First-principles data

Crystal  Symmetry  Method  Formation energy per atom [eV/atom]  experiment
Mg2P7Si5Zn2  P2, No. 3  r2SCAN meta-GGA  -0.3  -
In3Li2  P4/mmm, No. 123  r2SCAN meta-GGA  -0.3  -
Au2CuNbS4  P-42m, No. 111  r2SCAN meta-GGA  -0.5  -
Th3Pd4  R-3  r2SCAN meta-GGA  -0.8  -
monoclinic As2Zn  -  r²SCAN+rVV10  -0.2  formation enthalpy = -7.6 kcal/mol (298 K)
AgLi2Sb  Fm-3m, No. 225  HSE06 hybrid DFT  -0.5  -
AgAuI2  C2, No. 5  r2SCAN meta-GGA  -0.2  -
CoO6SeSr2  Fm-3m, No. 225  r2SCAN meta-GGA  -1.9  -
Ga2Li2Mg  R-3m, No. 166  DFT (PBEsol)  -0.2  -
Ra2Pb(BO3)2  C2/m  r2SCAN meta-GGA  -2.6  -
InIrLu  P-62m, No. 189  r²SCAN+rVV10  -0.8  -
La3PdPt2Sn3  P-62m  r2SCAN meta-GGA  -1.1  -
orthorhombic Ca2Si  Pnma, No. 62  HSE06 hybrid DFT  -0.5  formation enthalpy = -168 kJ/mol, or -0.5804 eV/atom (powder, 298 K, Knudsen effusion mass spectrometry and microbalance)
Ag3I5  C2, No. 5  r²SCAN+rVV10  -0.2  -
I2O6Sr  Fdd2, No. 43  r²SCAN+rVV10  -1.2  I2O6Sr (P-1): formation enthalpy = -1019.2 kJ/mol (298 K)
Na2CdSnS4  I-42m  r2SCAN meta-GGA  -0.9  -
AgAs5BiP8Sb  Pnma, No. 62  DFT-LDA  0.1  -
Ca2Ge3La3  P6_3/mcm, No. 193  r2SCAN meta-GGA  -0.8  -
AsHSr  R3m, No. 160  r2SCAN meta-GGA  -0.9  -
CaMgSn2  P4/mmm, No. 123  DFT (PBEsol)  -0.5  -
Ca6Ge2S5Se3  R3m, No. 160  HSE06 hybrid DFT  -1.8  -
GaIO3Ti  R-3, No. 148  r2SCAN meta-GGA  -2.3  -
Ca3GeO  Pnma, No. 62  HSE06 hybrid DFT  -1.6  -
AgF4Na  I4/mcm, No. 140  r2SCAN meta-GGA  -1.9  -
Cl7Ga2I  C2, No. 5  rev-vdW-DF2  -1.0  -
CdZn(SCN)4  I-4  r2SCAN meta-GGA  0.0  -
ThP  Fm-3m  r²SCAN+rVV10  -1.7  formation enthalpy = -1.8 eV/atom (single crystal, 298 K)
Bi2K4Zn  R-3m, No. 166  r²SCAN+rVV10  -0.5  -
AcTe2Tl  I4_1/amd, No. 141  r²SCAN+rVV10  -1.3  -
In2IrLa6  P-62m, No. 189  r2SCAN meta-GGA  -0.5  -
As2Se3  R-3m, No. 166  r2SCAN meta-GGA  -0.1  As2Se3 (phase not stated): formation enthalpy = -102.6 kJ/mol
tetragonal OPd  -  r²SCAN+rVV10  -0.6  formation enthalpy = -27.6 kcal/mol (298 K)